Co$_3$Si$_4$Zr$_2$ (P2$_1$/c, no. 14), Nb$_{\mathrm{Zr}}$, 1 in 8 | PBEsol | unit-cell parameter a: 7.256 Å | cell parameter along the b axis: 6.728 Å | lattice constant c: 5.145 Å | average bond length at the dopant site (18 nearest neighbors): 2.941 Å | lattice volume change on a per-atom basis: -0.775 %
beta-P$_2$Zn (P2$_1$/c, no. 14) | r2SCAN | unit-cell parameter a: 8.804 Å | cell parameter along the b axis: 7.268 Å | lattice constant c: 7.538 Å | angle between the a and c axes of the conventional cell: 102.4 deg; vs measured: a = 8.863, b = 7.288, c = 7.56 Å (on the paper's own axes)
CdZnSe2 (I-42d) | HSE06 | unit-cell parameter a: 5.939 Å | lattice constant c: 11.74 Å
Cs$_3$I$_6$La (P4$_2$/m, no. 84), Y$_{\mathrm{La}}$, 1 in 4 | r2SCAN | unit-cell parameter a: 10.68 Å | lattice constant c: 8.796 Å | average bond length at the dopant site (6 nearest neighbors): 3.045 Å | lattice volume change on a per-atom basis: -0.984 %